First-principles data

[LDA] In7As3Sb4 in R3m (remark: doubtful: it includes the strain energy of another functional's geometry): enthalpy of formation = -0.12 eV/atom
[HSE06] Pb3O4 in Pbam, (100) surface, 10.2 Å film: computed band gap = 2.38 eV; vs experiment: bulk Pb3O4 (red lead, P42/mbc): band gap = 2.25 eV
[HSE06] ordered GaTe0.5S0.5, 2D sheet (remark: doubtful): conduction band minimum below the vacuum level = 3.47 eV
[r²SCAN] Co3Ni8 in C2/m: minimum optical phonon frequency ω_min at the Γ point (imaginary modes negative) = 117.8 cm^-1
[r²SCAN] intermetallic Ti13Nb3 in Amm2, no. 38, substitutional tantalum on the titanium site (Ta_Ti) (site 1 of 7), 1 in 26: density of electronic states g(E) within roughly 0.4 eV on either side of the Fermi level = 1.309 states/eV per atom
[vdW-DF] wurtzite MgSe in P63mc, Ir substituting for Mg, 1 in 36: net μ_spin per cell = 3 μ_B, highest spin moment of any atom = 1.856 μ_B
[HSE06] zinc tin oxide (ZnSnO3) in R32, no. 155, substitutional germanium on the tin site (Ge_Sn), 7.14% Ge: computed widest DOS gap near the Fermi level EF = 3.128 eV, computed highest occupied to lowest unoccupied eigenvalue gap = 3.128 eV; vs experiment: undoped ZnSnO3 (R-3): band gap = 3.7 eV (powder, optical absorption)
[r2SCAN+rVV10] MnRuIrGe in F-43m: enthalpy of formation = -0.38 eV/atom
[r2SCAN+SOC] uranium tungsten carbide (UWC2) in Pnma, no. 62, (001) facet, 16.5 Å film: computed band gap = 0.00 eV
[MACE-MPA-0 (machine-learned potential)] intermetallic Y3Pt2AuZn3 in P-62m, no. 189, (10-10) facet, 12.6 Å film: specific surface energy = 1.27 J/m2
[WC] chromium cobalt gallium oxide (Cr2CoGaO6) in R3, no. 146: computed widest DOS gap near the Fermi level EF = 0.693 eV, computed highest occupied to lowest unoccupied eigenvalue gap = 0.693 eV
[r²SCAN] intermetallic Au8ZnAl2 in P-1, no. 2, (001) facet, 13.2 Å film: work function Φ = 4.91 eV